Computed values

compound, space group, system, theory, result, experiment
Co2AlSi, #225, -, DFT-r2SCAN, G-modulus 123 GPa; Young's modulus 310 GPa, -
tantalum (Ta), #229, (211)-oriented surface, DFT-r2SCAN, work function Φ 3.9 eV, work function 4.45 eV ((211) face)
Tl4SeI2 (210) surface, #55, -, r²SCAN+rVV10, E_surf 0.3 J/m², -
crichtonite-type BaMn3Ti18O38, -, -, r²SCAN+U, volumetric mass density 4.46 g/cm³; energy above the convex hull of competing phases -1 meV per atom, -
ScHfSi2, #38, -, DFT-r2SCAN, volume 17 Å^3/atom, -
Sr2CuSeO6, #12, -, DFT-HSE06, largest atomic magnetic moment 0.77 Bohr magnetons; saturation magnetisation μ_0M_s 0.00 T; ferromagnetic stabilization energy relative to the lowest competing magnetic order -35 meV per magnetic atom, -
Cu4Mo5O17, #2, -, DFT-r2SCAN, volumetric mass density 5.35 g/cm³; energy above the convex hull of competing phases 1 meV per atom; cohesion energy 5.26 eV/atom, -
FeCo3Al2 (0001) surface, #164, -, DFT-r2SCAN, work function Φ 4.2 eV, -
GeI3 (211) surface, #62, -, r²SCAN+rVV10, E_surf 0.1 J/m², -
rocksalt lanthanum monoxide, #225, -, DFT-r2SCAN, total magnetic moment per atom 0.0 μB/atom, -
3R-silver ferrite, -, -, r²SCAN+U, formation energy per atom -1.2 eV/atom, -
Th3AuC, #63, -, DFT-r2SCAN, volume 25 Å^3/atom, -
BaSrMgWO6, P4/nmm, -, DD-r²SCANH with spin-orbit coupling, theoretical bandgap 5.2 eV, -
YNi5Ga7, #44, -, DFT-r2SCAN, G-modulus 73 GPa; Young's modulus 185 GPa, -
Sc3ZnN, Imma, (101) surface, DFT-r2SCAN, E_surf 1.5 J/m², -
NiOsO4, #65, -, r²SCAN+U, theoretical lowest direct bandgap 0.73 eV, -
CdAlSbTe (11-20) surface, #160, -, DFT-r2SCAN, ionization potential 4.6 eV, -
RbNa5Hg2, Immm, -, DFT-r2SCAN, volumetric mass density 3.50 g/cm³; energy above the convex hull of competing phases 17 meV per atom; cohesion energy 1.02 eV/atom; electronic DOS g(EF) 0.45 per eV per atom, -
O'3-sodium nickel oxide, #12, "gap: own, wavelength: 589, thickness: 500", "r²SCAN+U with independent particles and r²SCAN+U's gap, at long wavelengths", long-wavelength refractive index (IPA) 2.53; Δn(ω→0) in the IPA 0.707, -
sodium tetratitanate (Na2Ti4O9), #12, -, r²SCAN+DMFT at 600 K, share of the density of states projected onto magnetic ions at the poorer gap edge in dynamical mean-field theory (0 if there is no gap or a wide band sets it) 0.00 %, -
Gd2Fe2I, #194, -, DFT-PBEsol, B0 67 GPa, -
quadruple perovskite SrCu3Sn4O12, -, -, r²SCAN+U, volume 11 Å^3/atom, -
Ba8Mn8O21, #6, -, DFT-HSE06, largest atomic magnetic moment 3.17 Bohr magnetons; saturation magnetisation μ_0M_s 0.00 T; ferromagnetic stabilization energy relative to the lowest competing magnetic order -77 meV per magnetic atom, -
Ca2RuIrO6, #12, -, DFT-r2SCAN, volumetric mass density 6.94 g/cm³; energy above the convex hull of competing phases 6 meV per atom; cohesion energy 5.44 eV/atom, -